{"compound": "Sc₂AlN₃", "space_group": "Cm", "method": "MACE-MPA-0 (machine-learned potential)", "lowest ω_opt(Γ) (< 0 if imaginary) [cm-1]": 132.0}
{"compound": "MgPbSnS₃", "space_group": "P3m1", "method": "GW (G0W0@HSE06)", "calculated smallest direct gap [eV]": 1.077}
{"compound": "MnGaNO", "space_group": "Pca2₁", "system": "on the lattice of ZnGaNO", "method": "AK13", "remark": "doubtful", "R(589 nm) [%]": 13.16, "k at 589 nm": 0.116}
{"compound": "C₂H₈MnN₂O₄Te₂", "space_group": "P2₁/c", "system": "at 8 GPa", "method": "PBEsol+SOC", "maximum spin magnetic moment on a single atom [Bohr magnetons]": 4.372, "maximum on-site orbital magnetic moment (absolute value) [Bohr magnetons]": 0.001}
{"compound": "LiBa₂RuO₆", "space_group": "I4/mmm", "system": "on the lattice of LiSr2RuO6", "method": "N12", "D(E) averaged from about 0.2 eV below to about 0.2 eV above E_F [states/eV per atom]": 0.518}
{"compound": "manganese monosulfide", "space_group": "P4₂/mnm", "measured": "MnS (α, Fm-3m): ordered moment 5 μB (for Mn, 4.2 K)", "method": "hybrid DFT (HSE06)", "maximum spin magnetic moment on a single atom [Bohr magnetons]": 4.271}
{"compound": "zinc(II) selenide", "space_group": "R3m", "measured": "ZnSe (F-43m): volume 22.76 Å³/atom (diffraction)", "method": "DFT (LDA)", "cell volume per atom [A^3/atom]": 22}
{"compound": "MnPt5Ga4", "space_group": "P4/mmm", "method": "HSEsol", "cell volume per atom [A^3/atom]": 15}
{"compound": "Ca₂Ni₃CuSnSi", "space_group": "P3m1", "method": "DFT-PBEsol", "D(E) averaged from about 0.2 eV below to about 0.2 eV above E_F [states/eV per atom]": 0.536, "VRH shear modulus G [GPa]": 37.25, "modulus of elasticity (Hill average) [GPa]": 95.12, "c11 [GPa]": 184.8, "c12 [GPa]": 76.71, "c13 [GPa]": 21.47}
{"compound": "barium iron tantalate", "space_group": "P4/mmm", "system": "P4/mmm order with 33% unlike pairs", "method": "DFT-PBEsol", "total magnetic moment per atom [μB per atom]": 0.4}
{"compound": "HP1-silicon disulfide", "space_group": "P2₁/c", "system": "-1.2% uniaxial strain along [001]", "method": "HSE06+D3", "calculated band gap [eV]": 4.3}
{"compound": "Ta5W4Mo", "space_group": "P4/mmm", "method": "PET-MAD-S 1.6 (machine-learned potential)", "ΔH_f [eV atom⁻¹]": -0.1}
{"compound": "Cd2Hg2SSe2Te", "space_group": "Amm2", "method": "hybrid DFT (HSE06)", "calculated smallest direct gap [eV]": 0.204}
{"compound": "MgLu₂SiO₆", "space_group": "R-3", "method": "DFT-PBEsol", "ΔH_f [eV atom⁻¹]": -3.2}
{"compound": "zinc(II) sulfide", "space_group": "P3m1", "system": "-2% biaxial strain in the (10-10) plane", "measured": "unstrained ZnS (phase not stated): hole mass 0.58 m_e (300 K, zincblende and wurtzite not distinguished)", "method": "DFT-PBEsol", "m_h* (harmonic average over directions) [mₑ]": 0.384, "strain energy [meV/atom]": 7.335, "⟨σ_∥⟩ (tension positive) [GPa]": -2.841}
{"compound": "Cd₅Zn₂Se₂Te₅", "space_group": "R3m", "method": "hybrid DFT (HSE06)", "remark": "doubtful: it includes the strain energy of another functional's geometry", "ΔH_f [eV atom⁻¹]": -0.6}